Simulation summary

formula	space group	system	functional	remark	mean atomic volume [A^3/atom]	experiment
Ag$_2$CrO$_2$	No. 164	-	DFT-HSE06	-	13.2	-
Ba$_2$ZrTiO$_6$	No. 225	-	rigid-ion Morse (force field)	-	13.7	-
La$_4$SnPb$_3$O$_4$	No. 107	-	DFT-PBEsol	-	23.3	-
NiAs-type PtSn	P63/mmc	+0.8% biaxial strain in the (11-20) plane	DFT-r2SCAN	-	20.4	unstrained PtSn (P63/mmc): volume = 19.91 Å³/atom (diffraction)
NbPt$_3$	No. 221	(001) in-plane biaxial strain of +1%	BEEF-vdW	-	16.3	unstrained NbPt3 (P21/m): volume = 15.35 Å³/atom (diffraction)
Sb$_3$GaSe$_4$Te$_2$	No. 8	-	DFT (LDA)	doubtful: this method may have relaxed the cell to another structure than the given one	26.7	-
ordered HgSe$_{0.125}$Te$_{0.875}$	No. 115	-	Stillinger-Weber (force field)	-	33.0	-
NbCd$_3$	No. 221	-	rVV10	-	20.0	volume = 18.72 Å³/atom (diffraction)
Pt$_2$Al$_3$	No. 164	-	r²SCAN-L	-	16.0	-
Co$_2$WSi$_6$	No. 21	-	DFT-r2SCAN	-	12.3	-
MgCdZnTe$_2$Se	No. 5	-	DFT-HSE06	-	30.3	-
W$_2$IrNi	No. 123	-	WC	-	14.0	-
V$_2$S$_3$ (vanadium sesquisulfide)	No. 167	4 GPa	PET-MAD-S 1.6 (machine-learned potential)	-	15.1	-
LaScPt$_2$Zn	No. 119	(001) in-plane biaxial strain of +1.5%	rMS-RPBEl	-	21.2	-
ordered Mg$_{0.4}$Zn$_{0.6}$Te	No. 139	-	DFT-r2SCAN	-	24.7	-
W3Mo2Ru	P4/mmm	-	MS0	-	15.3	-